First-principles data

TaNbP2 in Imm2 | DFT (PBE) (remark: without LO-TO splitting) | highest Γ-point phonon frequency: 392 1/cm
ReSSe in No. 186 | PBE+D3(BJ) (remark: without LO-TO splitting) | highest Γ-point phonon frequency: 362 1/cm
Al2MoB2 in No. 44 | PET-OMat-S (machine-learned potential) (remark: without LO-TO splitting) | highest Γ-point phonon frequency: 842 1/cm
Ge2BiSbTe5 in No. 160 | optB88-vdW (remark: without LO-TO splitting) | highest Γ-point phonon frequency: 179 1/cm
cubic Laves phase Pt2Na | PET-OMAD-S (machine-learned potential) (remark: without LO-TO splitting) | highest Γ-point phonon frequency: 251 1/cm
ordered Ge0.75Sn0.25 in No. 164, +1.6% equibiaxial strain in (0001) | SevenNet-l3i5 (machine-learned potential) (remark: without LO-TO splitting) | highest Γ-point phonon frequency: 217 1/cm
ordered Sc0.5Al0.5N in No. 123, +2% uniaxial strain parallel to [100] | PET-OMat-S (machine-learned potential) (remark: without LO-TO splitting) | highest Γ-point phonon frequency: 636 1/cm
marcasite-type ruthenium diantimonide | DFT (PBE) (remark: without LO-TO splitting) | highest Γ-point phonon frequency: 234 1/cm
Ge3S4Se2 in P-3m1 | rVV10 (remark: without LO-TO splitting) | highest Γ-point phonon frequency: 359 1/cm
cesium hexafluorosilicate (Cs2SiF6) in No. 225, +2% uniaxial strain parallel to [111] | r²SCAN+D3(BJ) (remark: without LO-TO splitting) | highest Γ-point phonon frequency: 721 1/cm; vs experimental value: unstrained Cs2SiF6 (Fm-3m): highest zone-centre phonon = 723 cm⁻¹ (powder, infrared absorption in Nujol mull)
BaCdFeH6 in F-43m, on the lattice of BaSrFeH6 | DFT (PBEsol) (remark: without LO-TO splitting) | highest Γ-point phonon frequency: 1669 1/cm
In2GaAs3 in I-4m2, on the lattice of In2GaSb3 | PET-OMat-S (machine-learned potential) (remark: without LO-TO splitting) | highest Γ-point phonon frequency: 177 1/cm